Within DFT (PBEsol), cubic Pt3BiO4 in Pm-3n is found to have a volume per atom of 12.8 Å3/atom. Sc2TaS5 in P-1 was studied in r2SCAN+rVV10, where its volume per atom equals 20.5 Å3/atom. Within r2SCAN+rVV10, rhombohedral NiHgSe2 in R-3m is found to have a volume per atom of 19.7 Å3/atom. Within DFT (r2SCAN), hexagonal Co3Zr3Ge2P in P-62m is found to have a volume per atom of 15.2 Å3/atom. Ga2HfTaN5 in Pmc21 was studied in DFT (r2SCAN), where its volume per atom equals 11.5 Å3/atom. Within DFT (r2SCAN), tetragonal V3Nd2O10 in I4/mmm is found to have a volume per atom of 11.9 Å3/atom. orthorhombic RhHfO5B in Pna21 was studied in DFT (r2SCAN), where its volume per atom equals 9.7 Å3/atom. Within r2SCAN+U, cubic Ir2Cu3Li2NaO12 in Pn-3 is found to have a volume per atom of 9.9 Å3/atom. FeRh2Al3 in P4/mmm was studied in DFT (r2SCAN), where its volume per atom equals 13.0 Å3/atom. Within DFT (r2SCAN), monoclinic Ga2Ge in C2 is found to have a volume per atom of 20.9 Å3/atom. trigonal Tc3La2O9 in P-3c1 was studied in r2SCANh, where its volume per atom equals 12.8 Å3/atom. Within DFT (r2SCAN), orthorhombic NiB3 in Fmmm is found to have a volume per atom of 7.7 Å3/atom. monoclinic ScAuTe3 in C2/m was studied in r2SCAN+rVV10, where its volume per atom equals 29.8 Å3/atom. AcS2 in P4bm was studied in DFT (r2SCAN), where its volume per atom equals 25.6 Å3/atom. triclinic Ir2InCo2NaS8 in P-1 was studied in r2SCAN+rVV10, where its volume per atom equals 18.3 Å3/atom. tetragonal PtSO4 in P42/m was studied in HSEsol, where its volume per atom equals 13.8 Å3/atom. MnSi2 in Cmcm was studied in DFT (r2SCAN), where its volume per atom equals 11.8 Å3/atom. monoclinic MoY in C2/m was studied in DFT (r2SCAN), where its volume per atom equals 24.4 Å3/atom. Within DFT (r2SCAN), hexagonal MoZn2SrN4 in P6522 is found to have a volume per atom of 13.7 Å3/atom. Y6O8(O2) in P-3m1 was studied in DFT (r2SCAN), where its volume per atom equals 13.6 Å3/atom. Within r2SCAN+rVV10, monoclinic Mo2SnO5 in C2/c is found to have a volume per atom of 13.3 Å3/atom. Within DFT (r2SCAN), tetragonal ZrBe2Y2O7 in P-421m is found to have a volume per atom of 11.8 Å3/atom. monoclinic VAl2MnSe5 in Pm was studied in DFT (r2SCAN), where its volume per atom equals 23.1 Å3/atom. orthorhombic GaIrOsMn5 in Pmm2 was studied in DFT (r2SCAN), where its volume per atom equals 13.9 Å3/atom. TiW2Ni in P4/nmm was studied in DFT (r2SCAN), where its volume per atom equals 14.6 Å3/atom. Within DFT (r2SCAN), tetragonal Mo10Ba10O29 in P4/m is found to have a volume per atom of 13.6 Å3/atom. hexagonal NbRuSr2O6 in P63/mmc was studied in DFT (r2SCAN), where its volume per atom equals 12.8 Å3/atom. Within DFT (r2SCAN), monoclinic RuCaSiSe5 in Pc is found to have a volume per atom of 24.4 Å3/atom. Within DFT (r2SCAN), tetragonal Mg2SiO4 in P4122 is found to have a volume per atom of 9.6 Å3/atom. As measured, Mg2SiO4 (Pnma) has a volume of 10.31 Å³/atom (77 K, diffraction). Within r2SCAN+rVV10, monoclinic Au5Fe2As3 in Pm is found to have a volume per atom of 16.1 Å3/atom. monoclinic BaSb2Te4 in P21/c was studied in HSEsol, where its volume per atom equals 35.0 Å3/atom. monoclinic Ag3Ge2 in C2/m was studied in DFT (r2SCAN), where its volume per atom equals 20.3 Å3/atom.